When Y on Ti's site in pre-perovskite PbTiO3 (I4/m) is calculated with the study of a defect (r2SCAN, against HSE06's band edges, with one trapped carrier's self-interaction removed), the energy of formation of the defect with the Fermi energy at the gap centre, in the growth limit that favours it is 0.94 eV.
When orthorhombic W<sub>2</sub>B<sub>3</sub> (Imm2) is calculated with r2SCAN, the formation energy from the elements is -0.30 eV atom⁻¹.
When trigonal LaTiSbO<sub>6</sub> (P312) is calculated with PBEsol, harmonic, the softest optical mode frequency at q = 0 in GGA-PBEsol (negative if unstable) is 103 1/cm, the ω<sub>max</sub>(Γ) (PBEsol, no NAC) is 657 1/cm, the PBEsol frequency of the softest cell-doubling mode (negative values denote imaginary modes) is 9 1/cm, the most negative imaginary-mode wavenumber calculated with the PBEsol functional (0 if none) is 0 1/cm, the upper edge of the PBEsol phonon spectrum is 689 1/cm and the mean vibrational frequency calculated with the PBEsol functional is 351 1/cm.
In the lab, GaAlO3 (alloy, R-3c) shows a band gap of 6.45 eV (film, XPS energy-loss onset). We ran HSE06 on GaAlO3 (Pna21) and found that its calculated E<sub>g</sub> is 5.52 eV.
In experiments on ZnTe (P63mc), the band gap is 2.3 eV (nanostructure, micro-photoluminescence of single nanowires at room temperature). When wurtzite ZnTe (P6<sub>3</sub>mc) is calculated with HSE06, the calculated E<sub>g</sub> is 2.18 eV.
When the (100) face of monoclinic La<sub>2</sub>MgGeO<sub>6</sub> (P2<sub>1</sub>/c) is calculated with r2SCAN, the specific surface energy is 1.38 J m-2.
We ran r2SCAN on monoclinic Sc<sub>6</sub>As<sub>5</sub>Te (C2/m) and found that its net magnetization is 0.00 Bohr magnetons per atom.
We ran r2SCAN with independent particles and HSE06's gap, where absorption reaches 1 per μm on triclinic Sr<sub>24</sub>Hf<sub>6</sub>O<sub>35</sub>Te (P1) (gap: HSE06, wavelength: 589, thickness: 500) and found that its photon energy at α = 1 × 10⁴ cm⁻¹ is 4.32 eV.